* wurtzite CdS (P63mc), -2% uniaxial strain along [0001]: SCAN cell volume per atom 25 A^3/atom [experiment: unstrained CdS (P63mc): volume 25.12 Å³/atom (diffraction)]